First-principles data

| formula | symmetry | system | measured | theory | remark | result |
|---|---|---|---|---|---|---|
| Ta2W2O11 | R-3m | sheet, 2 layers | - | rVV10 | - | EA 6.09 eV |
| Nb4Sn3 | I4/mmm | (101) surface, 3.5 Å film | - | DFT-r2SCAN | - | electronic DOS in a window of about ±0.2 eV centered on the Fermi energy 0.885 states/eV per atom |
| Sc4GeS2 | P21/m | neutral Sc-on-Ge antisite, 28-atom cell | - | r2SCAN+rVV10+SOC | - | electronic DOS in a window of about ±0.4 eV centered on the Fermi energy 0.600 states/eV per atom |
| GaAg2PdF6 | P-1, triclinic | (110) facet, 12.9 Å film | - | DFT-r2SCAN | doubtful: the cells may differ in a second way, such as a distortion that only some of them made, so their differences needn't come from the stated change | surface energy σ 0.46 J/m² |
| ScZrBi | I4/mmm | neutral Sc vacancy, 30-atom cell | - | DFT (LDA) | - | electronic DOS in a window of about ±0.4 eV centered on the Fermi energy 0.880 states/eV per atom |
| GaSF | Pnnm, orthorhombic | - | - | r2SCAN+D3(BJ) | - | orientationally averaged effective hole mass (harmonic average) 1.103 m_0 |
| SrTe | P63/mmc | - | SrTe (Fm-3m): smallest direct gap 3.6 eV (optical spectroscopy) | sX-LDA | - | calculated Eg 2.21 eV |
| BaBrI | P-62m, hexagonal | - | - | DFT-PBEsol | - | incompressibility 30 GPa |
| Al2CuAu6 | Fmmm, orthorhombic | - | - | DFT-r2SCAN | - | mean atomic volume 16.2 A^3/atom |
| SnAuAgS2Te | Cc, monoclinic | - | - | B3PW91 | doubtful: it includes the strain energy of another functional's geometry | enthalpy of mixing ΔH_mix from the Cmc21 end members Ag2SnS2Te and Au2SnS2Te 10.89 meV per atom |
| Bi4Ga4CdS | R3m, rhombohedral | - | - | HISS | - | calculated Eg 0.00 eV |
| UOSe | P4/nmm, tetragonal | (100) facet, 5.7 Å film | - | DFT-r2SCAN | - | calculated Eg 0.32 eV |
| Co2NbTe3 | P21/m, monoclinic | - | - | rVV10 | - | frequency of the lowest Γ-point optical mode (negative values denote imaginary frequencies) 49.29 cm^-1 |
| BeB2C2 | Pmmn, orthorhombic | neutral B antisite on the C site (site 1 of 3), 40-atom cell, from the pure elements | - | PET-OMat-S (machine-learned potential) | - | defect formation energy 2.32 eV |
| PtFe2 | Pnma, orthorhombic | neutral Pt vacancy, 24-atom cell | - | DFT-r2SCAN | - | electronic DOS in a window of about ±0.4 eV centered on the Fermi energy 0.686 states/eV per atom; spin polarization near the Fermi level -61.25 %; total magnetic moment per cell 50.63 Bohr magnetons; maximum atom-resolved spin moment 3.195 Bohr magnetons |
| IrCa2B | R3m, rhombohedral | C-on-B substitution, 1 in 13 | - | DFT-r2SCAN | - | electronic DOS in a window of about ±0.4 eV centered on the Fermi energy 0.568 states/eV per atom |
| GaCuPd6 | P4/mmm, tetragonal | neutral C interstitial defect, 32-atom cell | - | DFT-r2SCAN | - | maximum host-atom displacement Δr_max 0.365 Å |
| ordered Ga0.75Al0.25P | I-42m, tetragonal | - | - | DFT-r2SCAN | - | cell length a 5.459 Å; unit-cell edge length c 10.92 Å |
| Zn2Ag3Mg3 | Immm, orthorhombic | (100) facet, 8.3 Å film | - | vdW-DF-C09 | doubtful: it includes the strain energy of another functional's geometry | surface energy σ 1.42 J/m² |
| NiPd3 | C2/m, monoclinic | Co-on-Ni substitution, 1 in 8 | - | DFT-PBEsol | - | cell length a 5.359 Å; lattice constant b 5.357 Å; unit-cell edge length c 8.073 Å; average of the 12 shortest interatomic distances from the doping site 2.678 Å; volume change per atom 0.061 % |
| ZnCN2 | I-42d, tetragonal | Hg-on-Zn substitution, 1 in 12 | - | DFT-HSE06 | - | cell length a 9.039 Å; unit-cell edge length c 5.380 Å; average of the 4 shortest interatomic distances from the doping site 2.257 Å; volume change per atom 2.260 % |
| BaH4O2Br2 | C2/c, monoclinic | (001) facet, 11.4 Å film | - | DFT-r2SCAN | - | calculated Eg^dir 5.138 eV |
| ZnAlSbTe | R3m | - | - | DFT-r2SCAN | - | conduction-band effective mass 0.14 m_0 |
| CrRb2H5 | P4/mmm, tetragonal | neutral Cr vacancy, 32-atom cell | - | PBEsol+DMFT | not the ground state | largest paramagnetic-state d-shell local moment at long times 3.937 Bohr magnetons; largest instantaneous d-shell moment m_inst 4.045 Bohr magnetons |
| Ho2O3 | P-3m1, trigonal | (0001) facet, 11.5 Å film | - | PBEsol+U | not the ground state | ionization energy 6.29 eV |
| FeZr10Sb5 | C2, monoclinic | Sc-on-Zr substitution (6-fold site), 1 in 20 | - | DFT-r2SCAN | - | electronic DOS in a window of about ±0.4 eV centered on the Fermi energy 0.707 states/eV per atom; spin polarization near the Fermi level -2.04 %; maximum atom-resolved spin moment 2.632 Bohr magnetons |
| CdPbSe2 | P63mc, hexagonal | - | - | PET-OMat-S (machine-learned potential) | - | frequency of the lowest Γ-point optical mode (negative values denote imaginary frequencies) 11.06 cm^-1 |
| Ir3Si2 | P-3m1, trigonal | (11-20) facet, 6.0 Å film | - | DFT-HSE06 | - | calculated Eg 0.00 eV |
| Ba2NbN3 | C2/c | (001) surface, 13.1 Å film | - | r2SCAN+D3(BJ) | doubtful: it includes the strain energy of another functional's geometry | surface energy σ 0.88 J/m² |
| MoP | P3m1, trigonal | Re-on-Mo substitution, 1 in 18 | - | SCAN | - | electronic DOS in a window of about ±0.4 eV centered on the Fermi energy 0.369 states/eV per atom |
| AuLaSi | P63/mmc, hexagonal | neutral Si vacancy, 24-atom cell, from the pure elements | - | r2SCAN+SOC | doubtful: it includes the strain energy of another functional's geometry | defect formation energy 2.07 eV |
| BaGeAs | - | film with its surfaces parallel to the (11-20) planes, about 9 Å thick, with P for the outermost As | - | MS1 | - | vacuum work function 3.01 eV |